| Crystal | Symmetry | Case | Theory | Remark | Result | measured |
|---|---|---|---|---|---|---|
| TiP (titanium monophosphide) | P6₃/mmc, No. 194 | - | r2SCAN meta-GGA | - | formation energy from the elements -1.31 eV/atom | formation enthalpy = -282.8 kJ/mol (298 K, relative to red phosphorus) |
| Ac2TlIn | Pm-3m | (110) surface | r²SCAN+rVV10 | - | surface energy per unit area 0.87 J/m2 | - |
| Li₂SnF₆ (lithium hexafluorostannate) | P4₂/mnm, No. 136 | - | r2SCAN meta-GGA | - | average volume per atom 11.2 Å³ per atom | - |
| tris(dimethylamino)methylsilane at 150 °C | - | - | B3LYP-D3(BJ) energies with OrbMol vibrations in transition-state theory | - | log (base 10) of the selectivity factor for oxide 12.4 | - |
| ZnO (zinc(II) oxide) | - | - | r2SCAN meta-GGA | - | average volume per atom 11.8 Å³ per atom | volume = 11.90 Å³/atom (298 K, diffraction) |
| P-doped ZnTe (10^16.75 cm⁻³) grown at 700 °C with an anion share of 0.2 | - | - | r²SCAN | in holes, at the solubility limit | base-10 logarithm of the doping limit per cm³ 20.10 | - |
| B2 TiRu | - | - | r²SCAN+rVV10 | - | net magnetic moment μ 0.00 μ_B/atom | - |
| BeSiN₂ (beryllium silicon nitride) | Pna2₁, No. 33 | - | r2SCAN meta-GGA | - | crystallographic density D_x 3.19 g/cc; cohesive energy 5.88 eV/atom | BeSiN2 (wurtzite, P63mc): density = 3.24 g/cm³ (X-ray density) |
| Si: the Si(001) surface with 1 B, 1 P and 3 H added, and 1 Si removed, structure 754ccd | - | - | PBEsol | - | energy relative to the starting structure -1.41 eV | - |
| (111) surface of palladium at 200 °C | - | - | PBE | - | d-band center -1.81 eV; lowest ΔE for place exchange with the second layer 0.00 eV; ν_M–CO (atop) 460 cm⁻¹; desorption T 611 K | - |
| ThCu₂Sn₂ | P4/nmm, No. 129 | - | r²SCAN+rVV10 | - | formation energy from the elements -0.40 eV/atom | - |
| fourfold-coordinated vacancy in ZrO₂ at Δμ(O) = −2 eV | - | - | HSE06 hybrid DFT | - | thermal trap depth of the first electron 2.06 eV; relaxation energy (1st e⁻) 1.18 eV; E_opt of the first trapped electron 3.24 eV; U value of the defect 0.373 eV; binding energy (BE) 0.000 eV | - |
| La₂Sc₂Ru₃H₂ (001) | I4/mmm, No. 139 | - | r2SCAN meta-GGA | - | surface energy per unit area 0.51 J/m2 | - |
| HfPt3 | R-3m | - | r2SCAN meta-GGA | - | net magnetic moment μ 0.00 μ_B/atom | - |
| CrB-type HfAl | - | - | r2SCAN meta-GGA | - | net magnetic moment μ 0.00 μ_B/atom | - |
| Cs₃Bi₂Cl₉ (cesium nonachlorodibismuthate) | P3̄m1, No. 164 | - | r²SCAN+rVV10 | - | average volume per atom 33.0 Å³ per atom | - |
| ZrSeS (100) | C2/m, No. 12 | - | r²SCAN+rVV10 | - | surface energy per unit area 0.23 J/m2 | - |
| RhIrGa₂ (110) | Fm3̄m, No. 225 | - | PET-MAD, on a structure that it relaxed and DFT didn't | - | MLIP adsorption energy E_ads of C at the MLIP-relaxed geometry 2.72 eV; E_ads(CH₃) from MLIP relaxation 0.22 eV; ΔE_ads(C) − ΔE_ads(CH₃) (MLIP energies, MLIP-relaxed geometry) 2.50 eV | - |
| CdI2-type manganese diiodide | - | - | r²SCAN+rVV10 | - | formation energy from the elements -0.81 eV/atom | formation enthalpy = -0.84 eV/atom (298 K) |
| AcIr₃Cu₂ | P6/mmm, No. 191 | - | DFT (PBE) | - | crystallographic density D_x 14.73 g/cc; E_hull (compound itself excluded from the hull) -20 meV per atom; cohesive energy 5.75 eV/atom; density of states at the Fermi level 0.78 per eV per atom | - |
| Cs₃Bi (caesium bismuthide) | Fm3̄m, No. 225 | - | r²SCAN+rVV10 | - | average volume per atom 49.0 Å³ per atom | - |
| SrCaHfO₄ | P4₁22, No. 91 | - | r2SCAN meta-GGA | - | net magnetic moment μ 0.00 μ_B/atom | - |
| Rh₆AsP₂ | I4/mmm, No. 139 | - | r2SCAN meta-GGA | - | net magnetic moment μ 0.00 μ_B/atom | - |
| SrScSb | I4/mmm, No. 139 | - | a learned potential, on slabs that it relaxed and DFT didn't | - | ⟨γ⟩_Wulff (MLIP-relaxed slabs, not DFT-relaxed) 0.70 J/m2; percentage area of the dominant form in the equilibrium habit, from slabs optimised with a machine-learned interatomic potential and not DFT 41 %; flatness of the Wulff construction from slabs optimized with a machine-learned interatomic potential and not with DFT 1.77; elongation of the Wulff polyhedron based on surface slabs relaxed by a machine-learned force field instead of DFT 1; equilibrium morphology sphericity (slabs optimised by ML potential, not by DFT) 0.87 | - |